Computed values

We ran DFT-r2SCAN on rhombohedral HfGa2MgO6 (space group R3) and found that its V/N is 10 Å³/atom.
When rhombohedral Sr3SeO6 (space group R-3) is calculated with rev-vdW-DF2 (remark: doubtful: it includes the strain energy of another functional's geometry), the formation energy per atom is -2.3 eV/atom.
When HfNi2Si2 (space group I4/mmm) (at 15 GPa) is calculated with DFT-PBEsol, the lowest zone-center optical phonon frequency (negative if imaginary) is 163.7 cm-1.
When hexagonal Al2GaN3 (space group P63mc) (-0.5% biaxial strain in the (0001) plane) is calculated with DFT-HSE06, the calculated lowest direct band-gap energy E_dir is 4.607 eV. Experiment gives Al2GaN3 (alloy, P63mc) a band gap of 4.87 eV (film, optical transmittance and reflectance).
We ran PET-MAD-S 1.6 (machine-learned potential) on trigonal V5Ti (space group P-3m1) and found that its formation energy per atom is 0.0 eV/atom.
When YLu3B4 (space group Cm) is calculated with DFT-r2SCAN, the average distance between Y and its 6 nearest neighbours is 2.676 angstrom and the average distance between Lu and its 6 nearest neighbours is 2.615 angstrom.
We ran HSE06+BSE on SiGeO4 (space group P1) (at 6 GPa) and found that its ground-state direct-exciton binding energy is 0.995 eV, its optical gap (lowest bright exciton) is 5.659 eV and its real part of the complex refractive index at 589 nm with excitonic effects is 1.750.
We ran DFT-PBEsol on trigonal ordered Al0.125In0.75Ga0.125N (space group P3m1) (remark: without LO-TO splitting) and found that its maximum zone-center phonon frequency (no LO-TO splitting) is 739 cm-1.
We ran DFT-r2SCAN on triclinic SnGaCa2Ba2 (space group P-1) and found that its average distance between Sn and its 11 nearest neighbours is 3.486 angstrom.
When TaMoAs2 (space group Imm2) (+1% biaxial strain in the (100) plane) is calculated with DFT-HSE06, the calculated energy gap is 0.0 eV.
We ran PBEsol+DMFT on TiF (space group R-3m) (at 6 GPa) and found that its long-time d-shell moment in the paramagnet (maximum over sites) is 0.067 Bohr magnetons, its max. d-shell μ_inst is 1.549 Bohr magnetons and its quasiparticle mass renormalisation is 1.236.
When orthorhombic AlGaSrTeSe3 (space group Aem2) is calculated with HISS, the calculated lowest direct band-gap energy E_dir is 2.976 eV.